| formula | symmetry | functional | remark | result | observed |
|---|---|---|---|---|---|
| ordered Sr0.5Ca1.5Rh3Zn | No. 160 | PBEsol | - | longitudinal wave speed c_L in a polycrystal 4.761 km s⁻¹; polycrystalline transverse sound velocity 2.363 km s⁻¹; Debye temperature Θ_D from the average sound velocity 303.5 K | - |
| TaNbPt | Fmmm | TM | - | theoretical band-gap energy 0.0 eV | - |
| Nb6RhPt | No. 200 | LDA | - | volume 16 A^3/atom | - |
| CrB-type YSi | No. 63 | PET-OMAD-S (machine-learned potential) | without LO-TO splitting | highest Γ-point phonon frequency 350 1/cm | - |
| ZnGeO3 | R32 | r2SCAN | - | volume 10 A^3/atom | - |
| CaPtLi2 | P4/mmm | HSE06 | - | C33 50.07 GPa; C44 14.81 GPa; Hill-averaged Poisson ratio 0.274; longitudinal wave speed c_L in a polycrystal 3.506 km s⁻¹; polycrystalline transverse sound velocity 1.956 km s⁻¹; Debye temperature Θ_D from the average sound velocity 240.4 K | - |
| Sc3Sb2Te | No. 164 | SG4 | - | D(E) averaged from about 0.2 eV below to about 0.2 eV above E_F 0.370 states/eV per atom | - |
| LaFeAl4Ge2 | R-3m | PBEsol | - | volume 19 A^3/atom | - |
| PbCdSe2 | P3m1 | r²SCAN+rVV10 | - | a 4.152 Å; unit-cell edge length c 15.03 Å; density 7.071 g cm⁻³; mean NN distance 2.750 Å | - |
| SrCa4Bi2O2 | No. 25 | PBEsol | - | longitudinal wave speed c_L in a polycrystal 4.243 km s⁻¹; polycrystalline transverse sound velocity 2.458 km s⁻¹; Debye temperature Θ_D from the average sound velocity 279.7 K | - |
| MgSc2HfO6 | R-3 | PET-OMAD-S+D3(BJ) (machine-learned potential) | - | bulk modulus B 127 GPa | - |
| LiBa2NS | P4/mmm | WC | - | volume 23 A^3/atom | - |
| Cu2ZnSnSe4 | No. 31 | PET-MAD-S 1.6+D3(BJ) (machine-learned potential) | - | formation energy from the elements -0.5 eV atom⁻¹ | Cu2ZnSnSe4 (I-4): formation enthalpy = -392 kJ/mol (calorimetry of direct synthesis from the elements) |
| TiMo3CN3 | No. 156 | PBEsol | doubtful: the average over energy may be far from the value at the Fermi level itself, and can even change the other way | D(E) averaged from about 0.2 eV below to about 0.2 eV above E_F 0.415 states/eV per atom | - |
| TiWAl | No. 107 | MS0 | - | volume 16 A^3/atom | - |
| ordered Cd0.75Zn0.25Te | No. 6 | r2SCAN | - | average electron effective mass 0.10 mₑ | - |